With HSE06, we obtain for the Mo7 W5(100) surface (space group C2/m) (film thickness 6.7 Å) a calculated bandgap of 0.0 eV.
With r2SCAN, we obtain for the Pb3 Se2 Te1(11-20) surface (space group P-3m1) (film thickness 6.6 Å) (remark: doubtful: the gap is so narrow that the bands may be crossed or inverted) a calculated bandgap of 0.0 eV.
With HSE06, we obtain for the Mg1 O4 Sn1 Zn2(010) surface (space group Cm) (film thickness 8.4 Å) (remark: doubtful: the cells may differ in a second way, such as a distortion that only some of them made, so their differences needn't come from the stated change) a calculated bandgap of 1.9 eV.
With r2SCAN, we obtain for B4 C2 Co3 Rh1 Y2 (space group C222) a calculated bandgap of 0.0 eV.
Calculations on Be2 Cd3 S1 Se4 (space group Imm2) with HSE06 yield a calculated bandgap of 2.3 eV.
With PBEsol, we obtain for the Sc1 Si1 Ti1(001) surface (space group P4/nmm) (film thickness 21.5 Å) a calculated bandgap of 0.0 eV.
Calculations on Ga4 Mo2 Zr1 (space group I4/mmm) with WC yield a calculated bandgap of 0.0 eV.
With HSE12s, we obtain for a sheet of Sb2 Se1 Te2 (space group P2_1/m) (layer count 1) a calculated bandgap of 1.2 eV. Experiment gives bulk Sb2 Se1 Te2 (alloy, R-3m) a band gap of 0.42 eV (98 K, FTIR).
With HSE06, we obtain for the Cl6 Cs1 Mg1 Tl1(11-20) surface (space group P312) (film thickness 9.9 Å) a calculated bandgap of 3.2 eV.
With HSE06, we obtain for the (001) surface of BaMgAg (space group Pnma) (17.9 Å film) a calculated bandgap of 0.0 eV.
Calculations on the (110) surface of Ti3Sn (space group Cmcm) (15.0 Å film) with r2SCAN+D3(BJ)+SOC yield a calculated bandgap of 0.0 eV.
With PBEsol, we obtain for the Pd4 Pt5 Rh1(110) surface (space group P4/mmm) (film thickness 3.9 Å) a calculated bandgap of 0.0 eV.
With r2SCAN, we obtain for the Al1 Au1(010) surface (space group Pnma) (film thickness 8.8 Å) a calculated bandgap of 0.0 eV. When bulk Al1 Au1 (phase not stated) is measured, the band gap is 0 eV (metallic, no gap).
Calculations on Al2 Ga1 Hf1 Zn3 (space group C2/m) with HSEsol yield a calculated bandgap of 0.0 eV.
Calculations on the Ag1 O2 Sr1(110) surface (space group C2/m) (film thickness 8.6 Å) with r2SCAN yield a calculated bandgap of 0.0 eV.
Calculations on As1 S5 Sc3 Y3 (space group Cm) with HSE06 yield a calculated bandgap of 0.0 eV.